Experiment gives PbTiO3 (P4mm) a = 3.898, c = 4.151 Å (macedonite) and a density of 7.95 g/cm³ (tetragonal, single crystal, 293 K). Within PBEsol, tetragonal PbTiO$_{3}$ is found to have a lattice constant a of 3.862 Å, a density of 7.927 g/cm³, a mean distance to the nearest neighbour of 1.991 Å, a shortest distance from Pb to its first shell of neighbours of 2.494 Å and a longest distance from Pb to its first shell of neighbours of 2.783 Å. Measurements on TiNi2Sn (Fm-3m) find a = 6.089 Å (diffraction) and a density of 8.35 g/cm³ (AlCu2Mn type, powder, X-ray density). Within r²SCAN, full-Heusler TiNi$_{2}$Sn is found to have a lattice constant a of 6.070 Å, a density of 8.431 g/cm³ and a mean distance to the nearest neighbour of 2.629 Å. Experiment gives KCl (Fm-3m) at ambient pressure a = 6.28 Å (298 K, x-ray diffraction). Experiment gives KCl (cubic, Fm-3m) at ambient pressure a density of 1.98 g/cm³ (298 K). sylvite (KCl) (at a pressure of 2 GPa) was studied in PBEsol, where its lattice constant a equals 6.069 Å, its density equals 2.215 g/cm³, its mean distance to the nearest neighbour equals 3.035 Å, its shortest distance from K to its first shell of neighbours equals 3.035 Å, its longest distance from K to its first shell of neighbours equals 3.035 Å and its change in volume equals -8.305 %. trigonal MgZnSSe (P3m1, #156) was studied in PBEsol, where its lattice constant a equals 3.972 Å, its lattice constant c equals 6.576 Å, its density equals 3.709 g/cm³, its mean distance to the nearest neighbour equals 2.419 Å, its shortest distance from Se to its first shell of neighbours equals 2.438 Å and its longest distance from Se to its first shell of neighbours equals 2.502 Å. Within PBEsol, trigonal HfZr$_{2}$N$_{3}$ (P-3m1, #164) is found to have a lattice constant a of 3.205 Å, a lattice constant c of 7.868 Å, a density of 9.559 g/cm³ and a mean distance to the nearest neighbour of 2.254 Å. hexagonal LiBaAs (P-6m2, #187) (at a pressure of 0.5 GPa) was studied in PBEsol, where its lattice constant a equals 4.482 Å, its lattice constant c equals 4.509 Å, its density equals 4.641 g/cm³, its mean distance to the nearest neighbour equals 2.869 Å, its shortest distance from As to its first shell of neighbours equals 2.587 Å and its longest distance from As to its first shell of neighbours equals 2.587 Å. Measurements on Mg3NF3 (Pm-3m) find a = 4.216 Å (diffraction) and a density of 3.18 g/cm³ (cubic, X-ray density, powder X-ray diffraction). cubic Mg$_{3}$NF$_{3}$ (Pm-3m, #221) was studied in PBEsol, where its lattice constant a equals 4.210 Å, its density equals 3.202 g/cm³, its mean distance to the nearest neighbour equals 2.105 Å, its shortest distance from Mg to its first shell of neighbours equals 2.105 Å and its longest distance from Mg to its first shell of neighbours equals 2.105 Å. In the lab, LiAl (Fd-3m) shows a = 6.373 Å (cubic) and a density of 1.725 g/cm³ (δ, cubic). NaTl-type LiAl was studied in PBEsol, where its lattice constant a equals 6.320 Å, its density equals 1.785 g/cm³, its mean distance to the nearest neighbour equals 2.736 Å, its shortest distance from Li to its first shell of neighbours equals 2.736 Å and its longest distance from Li to its first shell of neighbours equals 2.736 Å. In the lab, unstrained BaAlGeH (P3m1) shows a = 4.344 Å (295 K, powder X-ray diffraction). Within PBEsol, trigonal BaAlGeH (P3m1, #156) ([0001] axis strained uniaxially by +1.6%) is found to have a lattice constant a of 4.319 Å, a lattice constant c of 5.184 Å, a density of 4.717 g/cm³, a mean distance to the nearest neighbour of 2.150 Å, a shortest distance from H to its first shell of neighbours of 1.745 Å and a longest distance from H to its first shell of neighbours of 1.745 Å. Experimentally, unstrained KLiTe (P4/nmm) has a = 4.839 Å (Guinier X-ray powder diffraction). tetragonal KLiTe (P4/nmm, #129) ([001] axis strained uniaxially by +2%) was studied in PBEsol, where its lattice constant a equals 4.748 Å, its lattice constant c equals 7.799 Å, its density equals 3.279 g/cm³, its mean distance to the nearest neighbour equals 3.070 Å, its shortest distance from Li to its first shell of neighbours equals 2.844 Å and its longest distance from Li to its first shell of neighbours equals 2.844 Å. trigonal ordered Ge$_{0.25}$Si$_{0.75}$ (P3m1, #156) ([0001] axis strained uniaxially by -1.5%) was studied in r²SCAN, where its lattice constant a equals 3.874 Å, its lattice constant c equals 6.296 Å, its density equals 3.184 g/cm³, its mean distance to the nearest neighbour equals 2.357 Å, its shortest distance from Ge to its first shell of neighbours equals 2.378 Å and its longest distance from Ge to its first shell of neighbours equals 2.391 Å. rhombohedral ordered In$_{0.5}$Al$_{0.5}$N (R-3m, #166) (under biaxial strain of +2% in the (0001) plane) was studied in PBEsol, where its lattice constant a equals 3.137 Å, its lattice constant c equals 15.16 Å, its density equals 6.548 g/cm³, its mean distance to the nearest neighbour equals 2.165 Å, its shortest distance from Al to its first shell of neighbours equals 2.117 Å and its longest distance from Al to its first shell of neighbours equals 2.117 Å. Experimentally, TiSi2 (Fddd) has a = 4.8, b = 8.268, c = 8.552 Å (diffraction, on the paper's own axes) and a density of 4.07 g/cm³. Within PBEsol, C54 TiSi$_{2}$ is found to have a lattice constant a of 4.762 Å, a lattice constant b of 8.182 Å, a lattice constant c of 8.496 Å, a density of 4.175 g/cm³, a mean distance to the nearest neighbour of 2.523 Å and a shortest distance from Si to its first shell of neighbours of 2.516 Å. In experiments on ReO3 (Pm-3m), a = 3.751 Å (ReO3 type) and the density is 7.43 g/cm³. Within PBEsol, cubic ReO$_{3}$ (Pm-3m, #221) is found to have a lattice constant a of 3.747 Å, a density of 7.392 g/cm³, a mean distance to the nearest neighbour of 1.874 Å, a shortest distance from O to its first shell of neighbours of 1.874 Å and a longest distance from O to its first shell of neighbours of 1.874 Å. As measured, KMgF3 (cubic perovskite, Pm-3m) at ambient pressure has a = 4.008 Å. As measured, KMgF3 (perovskite, Pm-3m) at ambient pressure has a density of 3.151 g/cm³ (single crystal, 298 K, bulk density). perovskite KMgF$_{3}$ (Pm-3m, #221) (at a pressure of 3 GPa) was studied in PBEsol, where its lattice constant a equals 3.936 Å, its density equals 3.280 g/cm³, its mean distance to the nearest neighbour equals 2.131 Å, its shortest distance from K to its first shell of neighbours equals 2.783 Å, its longest distance from K to its first shell of neighbours equals 2.783 Å and its change in volume equals -3.640 %. Experimentally, TiH2 (Fm-3m) at ambient pressure has a = 4.454 Å (high-temperature form, above 37 C). Experimentally, TiH2 (fcc, Fm-3m) at ambient pressure has a density of 3.752 g/cm³. fluorite-type TiH$_{2}$ (at a pressure of 3 GPa) was studied in r²SCAN, where its lattice constant a equals 4.381 Å, its density equals 3.941 g/cm³, its mean distance to the nearest neighbour equals 1.897 Å, its shortest distance from Ti to its first shell of neighbours equals 1.897 Å, its longest distance from Ti to its first shell of neighbours equals 1.897 Å and its change in volume equals -1.932 %.